Computed values

Task: estimate the r2SCAN result for BaGeN₂ (Cmce, No. 64).
Answer: phonon cut-off frequency ν_max 882 cm⁻¹, phonon band center 330 cm⁻¹, Debye temp. (from avg. phonon frequency) 632 K, largest gap in the vibrational density of states (VDOS) 55 cm⁻¹, zero-point vibrational energy 61.3 meV/atom and constant-volume specific heat capacity at 298 K 0.328 J/(g K)

Task: estimate the r²SCAN+rVV10 result for C₅H₄CuN₃O (Pnma, No. 62).
Answer: phonon cut-off frequency ν_max 3193 cm⁻¹, phonon band center 966 cm⁻¹, Debye temp. (from avg. phonon frequency) 1854 K, largest gap in the vibrational density of states (VDOS) 957 cm⁻¹, zero-point vibrational energy 179.7 meV/atom and constant-volume specific heat capacity at 298 K 0.846 J/(g K)

When MoP (hexagonal WC-type, P-6m2) is measured, the Debye temperature is 573 K (single crystal, calorimetric, specific heat).
Task: estimate the r2SCAN result for molybdenum monophosphide (MoP) (I4₁md, No. 109).
Answer: phonon cut-off frequency ν_max 440 cm⁻¹, phonon band center 276 cm⁻¹, Debye temp. (from avg. phonon frequency) 529 K, largest gap in the vibrational density of states (VDOS) 63 cm⁻¹, zero-point vibrational energy 51.3 meV/atom and constant-volume specific heat capacity at 298 K 0.335 J/(g K)

Task: estimate the r2SCAN result for Ba₃CrO₆ (Cmc2₁, No. 36).
Answer: phonon cut-off frequency ν_max 932 cm⁻¹, highest zone-center longitudinal optical phonon frequency 931 cm⁻¹, phonon band center 298 cm⁻¹, Debye temp. (from avg. phonon frequency) 571 K, largest gap in the vibrational density of states (VDOS) 384 cm⁻¹ and zero-point vibrational energy 55.4 meV/atom

Task: estimate the r2SCAN result for BaGa(PO₄)₂ (C2/m, No. 12) (remark: has imaginary modes; may be too low, without LO-TO splitting).
Answer: phonon cut-off frequency ν_max 1043 cm⁻¹

Task: estimate the r²SCAN+U result for KV(HPO₃)₂ (Cmc2₁, No. 36).
Answer: phonon cut-off frequency ν_max 2557 cm⁻¹, phonon band center 618 cm⁻¹, Debye temp. (from avg. phonon frequency) 1186 K, largest gap in the vibrational density of states (VDOS) 1339 cm⁻¹, zero-point vibrational energy 115.0 meV/atom and constant-volume specific heat capacity at 298 K 0.725 J/(g K)

Task: estimate the r²SCAN+rVV10 result for Ba5SeS4 (Immm).
Answer: phonon cut-off frequency ν_max 251 cm⁻¹, highest zone-center longitudinal optical phonon frequency 251 cm⁻¹, phonon band center 126 cm⁻¹, Debye temp. (from avg. phonon frequency) 241 K, largest gap in the vibrational density of states (VDOS) 0 cm⁻¹ and zero-point vibrational energy 23.4 meV/atom

Task: estimate the r2SCAN result for RbDyO2 (R-3m).
Answer: phonon cut-off frequency ν_max 514 cm⁻¹, highest zone-center longitudinal optical phonon frequency 502 cm⁻¹, phonon band center 238 cm⁻¹, Debye temp. (from avg. phonon frequency) 457 K, largest gap in the vibrational density of states (VDOS) 30 cm⁻¹ and zero-point vibrational energy 44.3 meV/atom

Q: What does r2SCAN give for Ca₂MgSbN (P4/mmm, No. 123) (remark: has imaginary modes; may be too low, without LO-TO splitting)?
A: The phonon cut-off frequency ν_max is 480 cm⁻¹.

Q: What does r2SCAN give for Y₅Nb₂O₁₂ (C2/m, No. 12)?
A: The phonon cut-off frequency ν_max is 763 cm⁻¹, the phonon band center is 336 cm⁻¹, the Debye temp. (from avg. phonon frequency) is 645 K, the largest gap in the vibrational density of states (VDOS) is 0 cm⁻¹, the zero-point vibrational energy is 62.6 meV/atom and the constant-volume specific heat capacity at 298 K is 0.454 J/(g K).

Task: estimate the r²SCAN+rVV10 result for YAgP2Se6 (P-31c).
Answer: phonon cut-off frequency ν_max 470 cm⁻¹, phonon band center 175 cm⁻¹, Debye temp. (from avg. phonon frequency) 335 K, largest gap in the vibrational density of states (VDOS) 122 cm⁻¹, zero-point vibrational energy 32.5 meV/atom and constant-volume specific heat capacity at 298 K 0.312 J/(g K)

Task: estimate the r2SCAN result for tetragonal copper cadmium germanium selenide (remark: may be too low, without LO-TO splitting).
Answer: phonon cut-off frequency ν_max 275 cm⁻¹

Task: estimate the r²SCAN+U+rVV10 result for MnSe2I12 (C2/m) (remark: has imaginary modes; may be too low, without LO-TO splitting).
Answer: phonon cut-off frequency ν_max 190 cm⁻¹

Task: estimate the r2SCAN result for CaIn (Pm3̄m, No. 221).
Answer: phonon cut-off frequency ν_max 193 cm⁻¹, phonon band center 114 cm⁻¹, Debye temp. (from avg. phonon frequency) 219 K, largest gap in the vibrational density of states (VDOS) 36 cm⁻¹, zero-point vibrational energy 21.2 meV/atom and constant-volume specific heat capacity at 298 K 0.312 J/(g K)

Task: estimate the r2SCAN result for double perovskite Sr₂NdBiO₆.
Answer: phonon cut-off frequency ν_max 644 cm⁻¹, phonon band center 272 cm⁻¹, Debye temp. (from avg. phonon frequency) 522 K, largest gap in the vibrational density of states (VDOS) 72 cm⁻¹, zero-point vibrational energy 50.6 meV/atom and constant-volume specific heat capacity at 298 K 0.337 J/(g K)

Task: estimate the r2SCAN result for Sr₄NF₅ (Immm, No. 71).
Answer: phonon cut-off frequency ν_max 473 cm⁻¹, highest zone-center longitudinal optical phonon frequency 473 cm⁻¹, phonon band center 207 cm⁻¹, Debye temp. (from avg. phonon frequency) 397 K, largest gap in the vibrational density of states (VDOS) 0 cm⁻¹ and zero-point vibrational energy 38.5 meV/atom